First-principles data

Compound	Space group	Case	Functional	Remark	Result	expt.
PdSe2Br6	P-1	-	rSCAN	doubtful	hole mass (harmonic mean over directions) 1.206 m_e	-
Li2AgAsI6	R-3	at a pressure of 4 GPa	r2SCAN meta-GGA	-	hole mass (harmonic mean over directions) 0.498 m_e	-
C6H7N3O3	P21/c	ε_biax = -0.8% in the (001) plane	N12	doubtful	hole mass (harmonic mean over directions) 5.926 m_e	-
Ba2TlNbO6	R-3	+0.8% uniaxial strain along [0001]	DFT (PBEsol)	doubtful	hole mass (harmonic mean over directions) 0.769 m_e	-
C6H18BGaO	P21/c	at a pressure of 0.5 GPa	TM	-	hole mass (harmonic mean over directions) 4.109 m_e	-
Al2B4N3As3	Amm2	with the lattice vectors of Ga2B4N3As3	r2SCAN+D3(BJ)	-	hole mass (harmonic mean over directions) 0.462 m_e	-
SrSnTi2O6	R3	at 4 GPa	TM	-	hole mass (harmonic mean over directions) 1.111 m_e	-
BeS	P-3m1	-	LMBJ	-	hole mass (harmonic mean over directions) 1.043 m_e	-
Na5PO4Te	P4/nmm	-	r2SCAN+D4	doubtful	hole mass (harmonic mean over directions) 1.688 m_e	-
SrHfS3	R-3	-	revTPSS	-	hole mass (harmonic mean over directions) 0.609 m_e	-
Sn4Pb2STe5	P3m1	-	r2SCAN meta-GGA	-	hole mass (harmonic mean over directions) 0.074 m_e	-
Sr2BiTaO6	Fm-3m	-	DFT (PBEsol)	-	hole mass (harmonic mean over directions) 0.345 m_e	-
ZrS3	Cmcm	-	EV93	-	hole mass (harmonic mean over directions) 1.024 m_e	ZrS3 (P21/m): hole mass 0.49 m_e (along a, nano-ARPES)
In2AlPAs2	Pm	+1% uniaxial strain along [001]	DFT (PBEsol)	-	hole mass (harmonic mean over directions) 0.082 m_e; energy relative to the unstrained cell 0.824 meV/atom; uniaxial stress, positive in tension 1.050 GPa	-
Na2SrBe2F8	R-3m	-	HSE06 hybrid DFT	doubtful	hole mass (harmonic mean over directions) 3.896 m_e	-
Mg8SeTe7	Pmm2	uniaxially strained by +3% along [010]	mTASK	-	hole mass (harmonic mean over directions) 0.602 m_e	-
YScGaN3	Imm2	at 2.5 GPa	LAK	-	hole mass (harmonic mean over directions) 0.519 m_e	-
C3H3IN2O3	P21/m	-	HSE06+D3	doubtful	hole mass (harmonic mean over directions) 2.060 m_e	-
MgIn2O4	Cmce	-	r2SCAN meta-GGA	-	hole mass (harmonic mean over directions) 0.691 m_e	-
Fr3CsBrCl3	Amm2	-	r2SCAN+rVV10	doubtful	hole mass (harmonic mean over directions) 1.637 m_e	-
AlN	Fm-3m	-2% uniaxial strain along [110]	r2SCAN meta-GGA	-	hole mass (harmonic mean over directions) 0.587 m_e; energy relative to the unstrained cell 6.547 meV/atom; uniaxial stress, positive in tension -12.74 GPa	-
CO2	Pa-3	-	rVV10	doubtful	hole mass (harmonic mean over directions) 4.357 m_e	-
Al5B2P2As5	R3m	ε_biax = +2% in the (0001) plane	SCAN	-	hole mass (harmonic mean over directions) 0.292 m_e	-
Cs2CaMgAg2S4	C222	-	DFT (PBEsol)	-	hole mass (harmonic mean over directions) 0.705 m_e; median energy of the optical transitions 5.522 eV	-
CaZn2S3	C2/m	-	HLE16	-	hole mass (harmonic mean over directions) 0.785 m_e	-
B8 BeSe	-	at a pressure of 6 GPa	GLLB-SC	-	hole mass (harmonic mean over directions) 0.403 m_e	-
Ba3Sc2Bi4	C2/m	+1.5% (100) biaxial strain, out-of-plane dimension fixed	r2SCAN meta-GGA	-	hole mass (harmonic mean over directions) 0.542 m_e; energy relative to the unstrained cell 2.535 meV/atom; mean in-plane stress, positive in tension 0.788 GPa	-
Bi2WO6	Aea2	-	DFT (PBEsol)	-	hole mass (harmonic mean over directions) 4.227 m_e	-
Ba2LaTaO6	P21/c	-	DFT (PBEsol)	-	hole mass (harmonic mean over directions) 1.492 m_e	-
Kr	P63/mmc	at a pressure of 4 GPa	r2SCAN+rVV10	-	hole mass (harmonic mean over directions) 1.233 m_e	-
In2O6BrCl	R3m	-	DFT (PBEsol)	-	hole mass (harmonic mean over directions) 2.061 m_e; shear modulus (Hill average) 8.51 GPa; Young's modulus (Hill average) 21.92 GPa; elastic constant C11 41.40 GPa; elastic constant C12 18.83 GPa	-
C6H3F3	C2/c	at a pressure of 4.5 GPa	HSE06+D3(BJ)	doubtful	hole mass (harmonic mean over directions) 3.599 m_e	-